At the DFT (r2SCAN) level, Bi12 Cr1 In3 O28 in P1, no. 1 shows an elastic shear modulus of 41 GPa and a Young's modulus (Y) of 104 GPa.
At the DFT (r2SCAN) level, the Al6 Co1 Fe5(122̄) surface in P2/m, no. 10 shows a workfunction of 4.64 eV.
At the DFT (r2SCAN) level, ordered AgCd₀.₅Zn₁.₅GaS₄ in P1, no. 1 shows a K0 of 70 GPa.
At the r2SCAN+rVV10 level, Tl2Ni3S4 in Fmmm shows an E_form of -0.48 eV per atom.
At the r2SCAN+U level, breathing pyrochlore LiInCr₄S₈ shows a net spin moment of 0.86 μB/atom.
At the DFT (r2SCAN) level, interstitial Mn in monoclinic Ga2S3 in Cc shows a V(host + one Mn atom) − V(host) of 20.7 Å^3 and a net cell magnetic moment change ΔM for one added Mn atom of 3.33 Bohr magnetons.
At the DFT (r2SCAN) level, Pr2Pd2Cd in P4/mbm shows an E_form of the lowest-energy stoichiometric antisite pair of 1.30 eV.
At the HSE06+MBD-FI level, Se2 Ta1 in P6̄m2, no. 187 (scheme: MBD-FI, parts: layers) shows an interlayer binding energy (HSE06+MBD-FI) of 20.38 meV/Å².
According to r2SCAN+rVV10, Hg24 Se32 Ta1 Zn7 in I4̄2m, no. 121 (remark: the magnetic order is undecided) has a net spin moment of 0.00 μB/atom.
At the DFT (r2SCAN) level, the (10-14) surface of HfZrCN in R3m shows an E_surf of 1.67 J m-2.
According to RPBE, the full-Heusler Co₂MnGe(110) surface has a workfunction of 4.42 eV.
According to DFT (r2SCAN), SrLa2Ta2N6 in I4/mmm has a D_calc of 7.95 g/cm^3, an energy relative to competing phases of -9 meV per atom and an E_coh per atom of 6.46 eV per atom.
At the DFT (LDA) level, Mn5Si3-type Zr5Si3 in P63/mcm shows an E_form of -0.88 eV per atom. Measurements on Zr5Si3 (P63/mcm) find a formation enthalpy of -138 kcal/mol, or -0.748 eV/atom (298 K).
According to r2SCAN+rVV10, the (0001) surface of Ba5Nb4O15 in P-3m1 has an E_ads of H₂O (this calculation's functional) of -0.92 eV.
According to PET-MAD, on structures that it relaxed and DFT didn't, the (001) surface of TaPd2Cu in Pmmn (remark: on (001), with the saddle 0.01 eV below the gas) has an energy barrier for dissociating gaseous H₂O on the surface from a machine learning force field (MLFF), with structures optimised by the same model of 0.00 eV.
According to DFT (r2SCAN), Lu1 Si1 in Cmcm, no. 63 has a mean energy for a set of vacant lattice sites of 2.14 eV.
At the DFT-PBEsol level, the Ba1 Bi1 Pd1(210) surface in Pnma, no. 62 shows an E_surf of 0.62 J m-2.
At the hybrid DFT (HSE06) level, Cr7 Mn1 O48 Sb8 Sr16 in I4/m, no. 87 shows a largest local moment of 3.33 Bohr magnetons, a μ0M of 0.01 T and an energy by which FM order is favored over the best competing order of -1 meV per magnetic atom.
According to r2SCAN+U, Fe1 O1 in C2/c, no. 15 (remark: with a line 84% as strong at 269 cm⁻¹) has a phonon frequency with the largest IR intensity of 372 1/cm.
According to DFT (r2SCAN), the B2 O6 Sn1 Zn1(0001) surface in R3̄, no. 148 has an E_surf of 0.92 J m-2.
According to r2SCAN+U, the Ni1 O6 Sr2 W1(001) surface in I4/m, no. 87 has an E_surf of 1.34 J m-2.
At the DFT (r2SCAN) level, Cu1 Ir1 Lu1 in Imma, no. 74 shows a net spin moment of 0.00 μB/atom.
According to DFT (r2SCAN), MgSc₂S₄ thiospinel has a volume of 21.6 A^3/atom. As measured, MgSc2S4 (Fd-3m) has a volume of 21.43 Å³/atom (diffraction).
At the Slack's formula on r2SCAN's elastic constants level, Ca7FeNb8F48 in P-1 shows a phonon thermal conductivity at room temperature (Slack model) of 1.7 W m-1 K-1.
At the DFT (r2SCAN) level, the Al2 Mo1 Ti3(101̄0) surface in P3̄m1, no. 164 shows an E_surf of 2.42 J m-2.
According to r2SCANh, Be8Cd8Si16As31P in P1 has a computed electronic band gap Eg with SOC included of 1.84 eV, a D_calc of 4.63 g/cm^3 and an energy relative to competing phases of 46 meV per atom.
According to r2SCAN+U, BaMo(PO4)2 in P-1 has a K0 of 66 GPa.
According to r2SCAN+rVV10, Cd8 Cr1 Te32 Zn23 in P4̄2m, no. 111 (remark: the magnetic order is undecided) has a net spin moment of 0.06 μB/atom.
According to DFT (r2SCAN), Hf1 La1 Pd6 in P4/mmm, no. 123 has an E_form of -0.85 eV per atom.
At the an optimally tuned hybrid (PBE-based, with a spin-orbit correction) level, Pb1 S1 in Cmcm, no. 63 shows an offset of the lowest direct gap above the band gap, calculated with the optimally tuned hybrid of 0.00 eV.
According to r2SCANh, delafossite CuGaO₂ in R3̄m, no. 166 has a computed band gap of 2.19 eV. In the lab, CuGaO2 (R-3m) shows a band gap of 2.55 eV (powder, optical absorption).
At the DFT (r2SCAN) level, Hf₂AlN MAX phase shows an elastic shear modulus of 120 GPa and a Young's modulus (Y) of 290 GPa.